Computed values

Compound & Space group & System & experimental value & Theory & Remark & Result \\
\hline
Nb2CN & #166 & -0.5% biaxial strain parallel to (10-10) & - & DFT-LDA & - & density of states within about 0.2 eV of the Fermi level 0.317 states/eV per atom; mean Fermi velocity 7.354 10⁵ m/s \\
wurtzite MgTe & P63mc & -4.5% biaxial strain in the (0001) plane & unstrained MgTe (P63mc): volume = 32.42 Å³/atom (diffraction) & DFT (PBE) & - & volume 32.5 Å³ per atom \\
Fe2CoPtNi4 & #25 & uniaxially strained by +3% along [010] & - & DFT (PBEsol) & - & longest distance from Pt to its first shell of neighbours 2.590 Å; mean transverse strain -0.978 % \\
PdAuSb & #129 & - & - & MACE-MPA-0 (machine-learned potential) & without LO-TO splitting & top optical phonon 148 cm⁻¹ \\
MnBr2 & C2/m & +0.8% biaxial strain in the (001) plane & - & r2SCAN+rVV10 & doubtful & hole mass (harmonic mean over directions) 1.366 m_e \\
Mg4Zn3O7 & R-3m & -1.2% biaxial strain in the (0001) plane & - & rigid-ion Morse (force field) & - & volume 9.2 Å³ per atom \\
La2BiAlO6 & C2/m & - & - & MACE-MPA-0 (machine-learned potential) & - & energy of formation -2.83 eV per atom \\
GaBP2 & #115 & - & - & PET-OMat-S (machine-learned potential) & - & bulk modulus 110 GPa \\
CrPdOSe & #6 & uniaxially strained by -0.8% along [001] & - & SevenNet-0 (machine-learned potential) & doubtful: it relaxed to a cell whose proportions differ from the given one's by over 8% & energy relative to the unstrained cell -0.301 meV/atom; uniaxial stress, positive in tension 0.709 GPa \\
Au4PbSnP4 & Amm2 & - & - & PET-OMat-S (machine-learned potential) & - & bulk modulus 79 GPa \\
WNbS4 & #187 & - & - & PBE+D3(BJ) & - & volume 18.0 Å³ per atom \\
ordered InP0.25As0.75 & #215 & uniaxially strained by +1.6% along [111] & - & DFT-LDA & without LO-TO splitting & top optical phonon 302 cm⁻¹ \\
BiCuSeO & P4/nmm & -3% biaxial strain in the (110) plane, other dimensions held & - & DFT (PBEsol) & without LO-TO splitting & top optical phonon 466 cm⁻¹ \\
PtCu3 & Pm-3m & - & - & DFT (PBE) & doubtful & mean Fermi velocity 5.230 10⁵ m/s \\
TaW6 & #12 & -2.4% biaxial strain parallel to (001) & - & r2SCAN meta-GGA & - & lattice constant a 9.837 Å; lattice constant b 3.106 Å; lattice constant c 7.260 Å; density 19.41 g/cm³; mean distance to the nearest neighbour 2.700 Å; shortest distance from W to its first shell of neighbours 2.690 Å \\
TiNb5C5 & Cm & - & - & PET-OMat-S (machine-learned potential) & without LO-TO splitting & top optical phonon 663 cm⁻¹ \\
HfSi3C2Ge2 & #156 & under an applied pressure of 4 GPa & - & DFT-LDA & - & density of states within about 0.2 eV of the Fermi level 0.268 states/eV per atom \\
CeB5C & #99 & - & - & MACE-MPA-0 (machine-learned potential) & without LO-TO splitting & top optical phonon 1363 cm⁻¹ \\
Fe2CuNi5 & #47 & +1% (001) biaxial strain, out-of-plane dimension fixed & - & r2SCAN meta-GGA & - & density of states within about 0.2 eV of the Fermi level 0.550 states/eV per atom; spin polarisation near the Fermi level -51.15 %; largest spin moment on one atom 3.248 μB \\
14H-SiC & - & uniaxially strained by -0.8% along [1-100] & - & EDIP (force field) & - & energy relative to the unstrained cell 0.804 meV/atom; uniaxial stress, positive in tension -3.111 GPa \\
Cd3BeS3Se & #160 & [1-100], [11-20] shear strain component = +4.5% & - & SevenNet-0 (machine-learned potential) & - & energy relative to the unstrained cell 3.299 meV/atom; shear stress 0.991 GPa \\
ordered BiTa0.5Nb0.5O4 & #6 & uniaxial ε_[100] = +3%, ε⊥ = 0 & - & DFT (PBEsol) & - & mean distance to the nearest neighbour 2.038 Å; shortest distance from Ta to its first shell of neighbours 1.904 Å; longest distance from Ta to its first shell of neighbours 2.106 Å \\
SrSc2TiO6 & #155 & - & - & r2SCAN meta-GGA & doubtful & hole mass (harmonic mean over directions) 1.624 m_e \\
ZnGeN2 & #14 & uniaxially strained by -1% along [100] & - & DFT (PBE) & - & mean electron mass 0.17 electron masses \\
ZrTi3Si4 & Pm & - & - & DFT-LDA & - & density of states within about 0.2 eV of the Fermi level 0.293 states/eV per atom \\
cubic K3Bi & Fm-3m & +2% uniaxial strain along [110] & - & DFT (PBEsol) & without LO-TO splitting & top optical phonon 114 cm⁻¹ \\
HfSnS2Se2 & #156 & - & - & rev-vdW-DF2 & - & calculated smallest direct gap 0.860 eV \\
Cu & - & -1.5% biaxial strain parallel to (110) & unstrained Cu (Fm-3m): band gap = 0 eV (a metal, no gap) & DFT (PBEsol) & - & calculated band gap 0.00 eV \\
CuAlTi2O6 & #146 & -1.5% biaxial strain parallel to (0001) & - & r2SCAN meta-GGA & - & lattice constant a 4.940 Å; lattice constant c 13.63 Å; density 4.882 g/cm³; mean distance to the nearest neighbour 1.886 Å; shortest distance from Al to its first shell of neighbours 1.882 Å; longest distance from Al to its first shell of neighbours 1.956 Å \\
MnCdZn2O4 & P3m1 & - & - & DFT (PBE) & - & volume 13.8 Å³ per atom \\
Sb2Os2O7 & #227 & - & - & HSE06 hybrid DFT & - & calculated smallest direct gap 0.459 eV \\
K2ZrWS6 & P4/mmm & - & - & PET-MAD-S 1.6 (machine-learned potential) & - & lowest optical phonon at the zone centre (negative if imaginary) -150.0 cm⁻¹ \\